Simulation summary

Formula  Space group  Case  Method  Remark  Result  experiment
In2AlGaN4  #156  -  SevenNet-l3i5 (machine-learned potential)  -  V/N 13.6 Å^3/atom  -
CaHfRu4Ge4  C2/m  +2.4% shear strain between [001] and [010]  PBEsol  -  near-Fermi-level density of states (DOS, window half-width ≈ 0.2 eV) 0.539 states/eV per atom  -
ordered W0.5Mo0.5Se2  #187  -  PBE  doubtful: it includes the strain energy of another functional's geometry  heat of formation -0.59 eV atom⁻¹  -
CaTiO3  P4mm  on the lattice of PbTiO3  GW (G0W0@PBEsol)  -  calculated VBM–CBM gap 4.50 eV  unstrained CaTiO3 (Pnma): band gap = 3.6 eV (approximate)
B1 yttrium nitride  -  under uniaxial strain of -4.5% in the [110] direction  PBEsol  -  V/N 13.9 Å^3/atom  unstrained YN (Fm-3m): volume = 14.50 Å³/atom (diffraction)
rosiaite (lead metaantimonate)  -  under biaxial strain of +2.4% in the (10-10) plane  HSE06@PBE  -  calculated E_g^dir 3.708 eV  -
ordered Ge0.25Si0.75  #8  under uniaxial strain of +2% in the [001] direction  GFN1-xTB (tight binding)  -  calculated VBM–CBM gap 0.26 eV  -
Al3B4N7  Cm  at 4 GPa  r2SCAN+rVV10  -  lattice constant a 7.296 Å; lattice parameter b 5.988 Å; unit-cell edge length c 7.239 Å; density ρ 2.677 g/cm3; ⟨d_NN⟩ 1.513 Å; shortest bond length from N to its first coordination sphere 1.408 Å  -
Al4Se3S  P3m1  -  r²SCAN  -  CBM effective mass 0.49 m₀  -
Ir3ZnN  #221  -  PW91  -  calculated VBM–CBM gap 0.00 eV  -
YAl3O6  #146  under uniaxial strain of +2.4% in the [0001] direction  GLLB-SC  doubtful  hole eff. mass (directional harmonic avg.) 2.294 m₀  -
scheelite lanthanum niobate  -  (001) plane strained biaxially by +1.5%, remaining dimensions unchanged  rVV10  -  calculated VBM–CBM gap 4.08 eV  unstrained LaNbO4 (monoclinic fergusonite, C2/c): band gap = 4.35 eV (powder, UV-vis diffuse reflectance)
ordered Ge1.5Si1.5N4  #6  under uniaxial strain of -0.5% in the [001] direction  PBEsol  -  CBM effective mass 0.37 m₀  -
PtAu  #166  -  PBEsol  -  V/N 16.0 Å^3/atom  -
HfZr2O6  #164  -  rSCAN  -  hole eff. mass (directional harmonic avg.) 0.711 m₀  -
CdZrO3  R3c  -  vdW-DF2  -  Debye temperature from elastic constants 449.1 K  -
Cd5Zn3S8  Cm  -  MACE-MPA-0+D3(BJ) (machine-learned potential)  -  polycrystalline shear modulus in the Voigt-Reuss-Hill approximation 18.89 GPa; isotropic Young's modulus in the Voigt–Reuss–Hill (VRH) scheme 51.56 GPa; Voigt-Reuss-Hill Poisson ratio ν_VRH 0.365; longitudinal sound speed in the polycrystalline material 4.392 km/s; shear sound speed (polycrystalline) 2.027 km/s; Debye temperature from elastic constants 239.4 K  -
IrO2  P42/mnm  +2% uniaxial strain along [001]  SCAN  -  near-Fermi-level density of states (DOS, window half-width ≈ 0.2 eV) 0.472 states/eV per atom; total energy per atom referenced to zero strain 7.155 meV atom⁻¹; uniaxial stress (+ tensile, − compressive) 11.10 GPa  -
ordered Zr0.5Hf0.5S2  #166  -  MACE-MPA-0 (machine-learned potential)  -  heat of formation -1.34 eV atom⁻¹  -
Al4NAs3  #160  -  PBE  -  density ρ 3.586 g/cm3; ⟨d_NN⟩ 2.261 Å; lattice constant a 3.838 Å; unit-cell edge length c 37.76 Å; average distance from the Al site to its first coordination shell 2.346 Å  -
HfMoN  #156  -  TPSS  -  V/N 13.7 Å^3/atom  -
W2MoSi6  #69  -  PBE  -  lattice constant a 4.560 Å; lattice parameter b 7.870 Å; unit-cell edge length c 13.69 Å; density ρ 8.546 g/cm3; ⟨d_NN⟩ 2.609 Å; shortest bond length from Si to its first coordination sphere 2.600 Å  -
ordered GaSe0.625S0.375  #8  under biaxial strain of -2.4% in the (100) plane  SevenNet-l3i5+D3(BJ) (machine-learned potential)  -  V/N 22.6 Å^3/atom  -
In2Al3As4Sb  #160  -  LDA  doubtful: the gap is so narrow that the bands may be inverted  hole eff. mass (directional harmonic avg.) 0.106 m₀  -
ordered Sc0.5In0.5N  #8  under uniaxial strain of -2.25% in the [010] direction  BLYP  -  V/N 12.7 Å^3/atom  -
MoSeTe  #160  +4.5% shear deformation between [1-100] and [0001]  PBE+D3(BJ)  -  ⟨d_NN⟩ 2.588 Å; shortest bond length from Mo to its first coordination sphere 2.529 Å; d_max from Mo to its first coordination shell 2.719 Å  -
Ni4AuCuSn2  #38  under uniaxial strain of +0.5% in the [100] direction  PBEsol  -  calculated VBM–CBM gap 0.00 eV  -
CdZnS2  R3m  -  PBEsol  -  structural energy difference relative to the P-6m2 form -164.1 meV atom⁻¹  -
zirconium nitride fluoride  #216  -  PBE  doubtful: it includes the strain energy of another functional's geometry  heat of formation -2.31 eV atom⁻¹  -
Sn3GeO4  C2/m  at 6 GPa  GLLB-SC  -  calculated E_g^dir 2.688 eV  -
rutile vanadium dioxide  #136  FM spin arrangement  LDA  -  near-Fermi-level density of states (DOS, window half-width ≈ 0.4 eV) 0.572 states/eV per atom; spin polarisation near the Fermi level 73.42 %; maximum site-projected spin moment 1.110 μB  -
PtPdGe2  #4  -  PBE  doubtful: it includes the strain energy of another functional's geometry  heat of formation -0.31 eV atom⁻¹  -